Simulation summary

Task: estimate the HSE03 result for ScAlGa2O6 (Cm).
Answer: calculated band gap 4.62 eV

Task: estimate the PBE result for the (10-10) surface of Li2MgAg4Zn (R-3m) (5.3 Å film).
Answer: mean distance to the nearest neighbour 2.714 Å, distance between the film's outermost nuclei 3.917 Å and shortest distance between two atoms 2.669 Å

Q: What does PBE give for neutral platinum on the iron site (Pt_Fe) (next to 3 Fe, 6 Ni and 3 Pt) in Fe-Pt-Ni compound FePtNi (Cm, No. 8) (36 atoms per supercell)?
A: The mean outward shift of the defect site's first shell of neighbours is 0.036 Å and the largest shift of a host atom is 0.079 Å.

Task: estimate the PET-MAD-S 1.6 (machine-learned potential) result for wurtzite AlSb (P63mc).
Answer: volume 29.5 Å³/atom
As measured, AlSb (F-43m) has a volume of 28.86 Å³/atom (diffraction).

Q: What does HSE06@PBE give for KSbSe2 (P2/c, No. 13)?
A: The calculated smallest direct gap is 1.888 eV.

Task: estimate the WC result for the tantalum nickel silicide TaNiSi (F-43m, No. 216).
Answer: calculated band gap 0.00 eV

Q: What does PBE+D3(BJ) give for the (001) facet of rutile GeO2 (P42/mnm, No. 136) (7.3 Å slab) (remark: doubtful: it includes the strain energy of another functional's geometry)?
A: The surface energy is 2.43 J/m2.

Task: estimate the PBEsol result for the (110) facet of magnesium tantalum oxide MgTa2O6 (Pmn21, No. 31) (8.9 Å slab).
Answer: surface energy 1.48 J/m2

Task: estimate the MACE-MPA-0 (machine-learned potential) result for Sn3Si (P1) (remark: doubtful).
Answer: energy of mixing from Si and Sn in the R-3 structure 99.14 meV/atom

Q: What does rev-vdW-DF2 give for the (11-20) facet of hafnium niobium carbide HfNbC2 (R-3m, No. 166) (6.4 Å slab)?
A: The calculated band gap is 0.00 eV.

Task: estimate the PBEsol result for a zirconium dopant on a tantalum site (Zr_Ta) in Ta2NbCN2 (Amm2, No. 38) (doped with 8.33% zirconium).
Answer: lattice constant a 2.917 Å, lattice constant b 9.177 Å, lattice constant c 5.183 Å, mean distance from the doped site to its 6 nearest neighbours 2.222 Å and change in volume per atom 0.848 %

Task: estimate the PBE result for a neutral vacancy on the bismuth sublattice (V_Bi) in Ca-Hg-Bi compound CaHgBi (F-43m, No. 216) (24 atoms per supercell).
Answer: density of states within about 0.4 eV of the Fermi level 0.392 states/eV per atom